Computed values

- Hf6NbCr2In3 (Cmmm): r2SCAN+rVV10 volume 19.4 Å³/atom
- Zr2InGa (P4/mmm): HSE06 volume 20.2 Å³/atom
- orthorhombic TaCuGaAl (#47): HSE06 volume 14.7 Å³/atom
- orthorhombic ordered BaSe0.25Te0.75 (#65): PBEsol volume 40.1 Å³/atom
- V2Cu3Ir3 (P-6m2): PBEsol volume 12.8 Å³/atom
- BaScGeF (P4/nmm), +1% biaxial strain in the (110) plane: BEEF-vdW volume 26.4 Å³/atom
- rhombohedral SrIrGe2 (#166): PBEsol volume 20.6 Å³/atom
- Zr4PdZn (P4/mmm): HISS volume 20.3 Å³/atom
- tetragonal Ir2ZnGe (#123): LDA volume 13.5 Å³/atom
- tetragonal ordered Mg0.5Hg0.5Te (#122), at 3 GPa: PBEsol volume 31.7 Å³/atom
- tetragonal Cs2HfBr5I (#107), +2% strain applied along the [110] axis: PBEsol volume 36.8 Å³/atom
- cubic MgLaScCd (#216): TM volume 26.0 Å³/atom
- Eu3Zn2Ga (P4/mmm): PET-OMat-S (machine-learned potential) volume 26.5 Å³/atom
- tetragonal Ag8Al (#139), (110)-plane biaxial strain: -3%: HISS volume 17.1 Å³/atom
- tetragonal CaAc2O4 (#139): HSE06 volume 16.9 Å³/atom
- MgPb2SnSe4 (C2/m), at 3 GPa: optB88-vdW volume 26.2 Å³/atom
- monoclinic W5Ta4 (#12): EAM (force field) volume 16.7 Å³/atom
- rhombohedral Ti3N4 (#166): PET-OMAD-S (machine-learned potential) volume 9.7 Å³/atom
- trigonal HfSn2Te6 (#164), (0001)-plane biaxial strain: +1%: HSE06+D3(BJ) volume 29.8 Å³/atom
- SiBiTe3 (R-3): r2SCAN+D3(BJ) volume 33.6 Å³/atom
- tetragonal Ir5Ni (#123): SevenNet-0 (machine-learned potential) volume 13.9 Å³/atom
- BaScCu2Ge2 (P-3m1): PBEsol volume 20.1 Å³/atom
- zinc-blende ZnSe (F-43m): r2SCAN+D3(BJ) volume 22.2 Å³/atom; vs measured: volume 22.55 Å³/atom (diffraction)
- SrN3Cl (P21/m): B3LYP+SOC volume 17.9 Å³/atom
- cubic ordered Mg0.5Zn0.5InF3 (#225): LDA volume 13.2 Å³/atom
- YSH (P63/mmc): r2SCAN volume 15.2 Å³/atom
- Mn2Fe2HfZrSi4 (C222): SevenNet-0 (machine-learned potential) (remark: doubtful: it relaxed to a cell whose proportions differ from the given one's by over 8%) volume 14.1 Å³/atom
- hexagonal LiF (#194): PBEsol volume 9.5 Å³/atom; vs measured: LiF (Fm-3m): volume 8.17 Å³/atom (diffraction)
- tetragonal ordered GeS0.5Se0.25Te0.25 (#119), at 1.5 GPa: PBEsol volume 21.0 Å³/atom
- rhombohedral Zr2B (#166): HSE12s volume 17.0 Å³/atom
- monoclinic ordered Mg0.25Zn0.75S0.5Te0.5 (#5), +1.6% strain applied along the [100] axis: r2SCAN volume 24.8 Å³/atom
- LaAgBi2 (P4/nmm): PBEsol volume 27.2 Å³/atom